## HfAu in P4/nmm
DFT-PBEsol results
remark: without LO-TO splitting
highest phonon wavenumber at q = 0 (without LO–TO splitting): 162 cm-1

## BiNO2F6 in Cmmm, at 1.5 GPa
PBEsol+D3(BJ) results
remark: without LO-TO splitting
highest phonon wavenumber at q = 0 (without LO–TO splitting): 2356 cm-1

## TiMoGeC3 in P3m1
PET-OMat-S (machine-learned potential) results
remark: without LO-TO splitting
highest phonon wavenumber at q = 0 (without LO–TO splitting): 767 cm-1

## zirconium dioxide in P4_2/nmc, +4.5% shear strain between [100] and [001]
DFT-r2SCAN results
remark: without LO-TO splitting
highest phonon wavenumber at q = 0 (without LO–TO splitting): 649 cm-1
measured: unstrained ZrO2 (tetragonal, P42/nmc): highest zone-centre phonon 648 cm⁻¹ (powder, Raman spectroscopy)

## FrLuTe2 in P6_3/mmc
PET-MAD-S 1.6 (machine-learned potential) results
remark: without LO-TO splitting
highest phonon wavenumber at q = 0 (without LO–TO splitting): 138 cm-1

## Au4Ag in I4/mmm
DFT-PBEsol results
remark: without LO-TO splitting
highest phonon wavenumber at q = 0 (without LO–TO splitting): 161 cm-1

## Fe3GaAl2 in P4/mmm, -1.2% biaxial strain in the (001) plane
PET-OMat-S (machine-learned potential) results
remark: without LO-TO splitting
highest phonon wavenumber at q = 0 (without LO–TO splitting): 334 cm-1

## Ge5SSe2Te2 in Cm
PET-MAD-S 1.6 (machine-learned potential) results
remark: without LO-TO splitting
highest phonon wavenumber at q = 0 (without LO–TO splitting): 256 cm-1

## RbCuO2 in Cmcm
DFT-r2SCAN results
remark: without LO-TO splitting
highest phonon wavenumber at q = 0 (without LO–TO splitting): 684 cm-1

## MoW3 in Immm, +2% biaxial strain in the (010) plane
optB88-vdW results
remark: without LO-TO splitting
highest phonon wavenumber at q = 0 (without LO–TO splitting): 231 cm-1

## NaGeCl3 in R3c, +2.25% biaxial strain in the (0001) plane
GAM results
remark: without LO-TO splitting
highest phonon wavenumber at q = 0 (without LO–TO splitting): 280 cm-1

## AlBAs2 in R3m
CHGNet 0.3.0 (machine-learned potential) results
remark: without LO-TO splitting
highest phonon wavenumber at q = 0 (without LO–TO splitting): 462 cm-1

## Ti6InPb in Pm-3
N12 results
remark: without LO-TO splitting
highest phonon wavenumber at q = 0 (without LO–TO splitting): 279 cm-1

## 4H-germanium in P6_3/mmc, -1.6% uniaxial strain along [11-20]
PET-OMat-S (machine-learned potential) results
remark: without LO-TO splitting
highest phonon wavenumber at q = 0 (without LO–TO splitting): 282 cm-1
measured: unstrained Ge (diamond cubic, Fd-3m): highest zone-centre phonon 300.5 cm⁻¹ (300 K, micro-Raman spectroscopy)

## wurtzite GaN in P63mc, -1.2% uniaxial strain along [1-100]
DFT-PBEsol results
remark: without LO-TO splitting
highest phonon wavenumber at q = 0 (without LO–TO splitting): 681 cm-1
measured: unstrained GaN (P63mc): highest zone-centre phonon 692 cm⁻¹ (300 K, inelastic x-ray scattering)

## MoNiAl2 in Fm-3m, +3% biaxial strain in the (001) plane, other dimensions held
EAM (force field) results
remark: without LO-TO splitting
highest phonon wavenumber at q = 0 (without LO–TO splitting): 215 cm-1

## hafnia in Pmn2_1
DFT-r2SCAN results
remark: without LO-TO splitting
highest phonon wavenumber at q = 0 (without LO–TO splitting): 691 cm-1
measured: HfO2 (P21/c): highest zone-centre phonon 773 cm⁻¹ (Raman scattering)

## Nb2TiMo in C2/m
DFT-PBEsol results
remark: without LO-TO splitting
highest phonon wavenumber at q = 0 (without LO–TO splitting): 232 cm-1

## Pb3HgSe2Te2 in R-3m
GFN1-xTB (tight binding) results
remark: without LO-TO splitting
highest phonon wavenumber at q = 0 (without LO–TO splitting): 186 cm-1

## Ti2ZnSn in I-4m2
DFT-r2SCAN results
remark: without LO-TO splitting
highest phonon wavenumber at q = 0 (without LO–TO splitting): 278 cm-1

## Ti2Ag in I4/mmm, +2% uniaxial strain along [100]
MACE-MPA-0 (machine-learned potential) results
remark: without LO-TO splitting
highest phonon wavenumber at q = 0 (without LO–TO splitting): 283 cm-1

## CuGeSbTe in R3m
SevenNet-0 (machine-learned potential) results
remark: without LO-TO splitting
highest phonon wavenumber at q = 0 (without LO–TO splitting): 186 cm-1

## InAl3N3As in Pm, at 16 GPa
DFT-r2SCAN results
remark: without LO-TO splitting
highest phonon wavenumber at q = 0 (without LO–TO splitting): 800 cm-1

## molybdenum phosphide in Pnma
DFT-r2SCAN results
remark: without LO-TO splitting
highest phonon wavenumber at q = 0 (without LO–TO splitting): 410 cm-1
measured: MoP (P-6m2): highest zone-centre phonon 409 cm⁻¹ (single crystal, Raman at room temperature)

## ZrPtGa in P6_3/mmc
PET-OMat-S (machine-learned potential) results
remark: without LO-TO splitting
highest phonon wavenumber at q = 0 (without LO–TO splitting): 243 cm-1

## Ni4Mg3In5 in P-43m, on the lattice of Pt4Mg3In5
PET-OMat-S (machine-learned potential) results
remark: without LO-TO splitting
highest phonon wavenumber at q = 0 (without LO–TO splitting): 185 cm-1

## Sr2SeH2 in I4/mmm
DFT-r2SCAN results
remark: without LO-TO splitting
highest phonon wavenumber at q = 0 (without LO–TO splitting): 959 cm-1

## ZrTiCuIn in P4mm
DFT-PBEsol results
remark: without LO-TO splitting
highest phonon wavenumber at q = 0 (without LO–TO splitting): 229 cm-1

## TlHBr in Immm
DFT-PBEsol results
remark: without LO-TO splitting
highest phonon wavenumber at q = 0 (without LO–TO splitting): 4173 cm-1

## silicon disulfide in P6_322
DFT-HSE06 results
remark: without LO-TO splitting
highest phonon wavenumber at q = 0 (without LO–TO splitting): 641 cm-1
measured: SiS2 (bulk chain structure of edge-sharing tetrahedra, Ibam): highest zone-centre phonon 630 cm⁻¹ (Raman)

## Y6AlGaN2 in Fm-3m, +4.5% shear strain between [110] and [001]
DFT-PBEsol results
remark: without LO-TO splitting
highest phonon wavenumber at q = 0 (without LO–TO splitting): 444 cm-1

## 1T-hafnium disulphide
r2SCAN+D3(BJ) results
remark: without LO-TO splitting
highest phonon wavenumber at q = 0 (without LO–TO splitting): 336 cm-1
measured: highest zone-centre phonon 338 cm⁻¹ (Raman at room temperature)